First-principles data

Within PET-OMat-S (machine-learned potential), the niobium arsenide Nb5As6 [P63/mcm, #193] is found to have a bulk modulus K of 86 GPa.

Within PBEsol, ordered Sc0.25In0.5Al0.25N [P3m1, #156] is found to have a bulk modulus K of 150 GPa.

GeI3Na [P21/m, #11] was studied in PET-OMat-S (machine-learned potential), where its bulk modulus K equals 4 GPa.

Within PET-OMat-S (machine-learned potential), InN (indium nitride) [P63/mmc, #194] is found to have a bulk modulus K of 144 GPa. As measured, InN (wurtzite, P63mc) has a bulk modulus of 139 GPa (from measured elastic constants).

Within PET-OMat-S (machine-learned potential), the platinum palladium ruthenium silicide Pt2PdRuSi4 [Pm, #6] is found to have a bulk modulus K of 176 GPa.

Within PBE, W2IrPt intermetallic [Pmm2, #25] is found to have a bulk modulus K of 319 GPa.

Within MACE-MPA-0 (machine-learned potential), CoCu2 intermetallic [C2/m, #12] is found to have a bulk modulus K of 140 GPa.

Within r²SCAN, K2SeBr6 (potassium hexabromoselenate) [Fm-3m, #225] is found to have a bulk modulus K of 15 GPa. In the lab, K2SeBr6 (Fm-3m) shows a bulk modulus of 16.7 GPa (Brillouin scattering / ultrasonics).

Within MEAM (force field), L12 FeNi3 is found to have a bulk modulus K of 184 GPa.

Within WC, MgSnN2 (magnesium tin nitride) [R-3m, #166] is found to have a bulk modulus K of 158 GPa.

Within PBE, SnO [Fm-3m] is found to have a bulk modulus K of 93 GPa. Experimentally, SnO (P4/nmm) has a bulk modulus of 35 GPa.

Within PET-OMat-S (machine-learned potential), AlGaNP [P3m1, #156] is found to have a bulk modulus K of 99 GPa.

Within PBEsol, Mo3Pd [Pm-3m] (on the lattice of Mo3Ni) is found to have a bulk modulus K of 354 GPa.

Within PET-OMat-S (machine-learned potential), Y2MnIrPb2 intermetallic [P-4m2, #115] is found to have a bulk modulus K of 70 GPa.

BSb [I4/mmm] was studied in PBE, where its bulk modulus K equals 105 GPa.

ErAl2 (erbium dialuminide) [Fd-3m, #227] was studied in r²SCAN, where its bulk modulus K equals 83 GPa.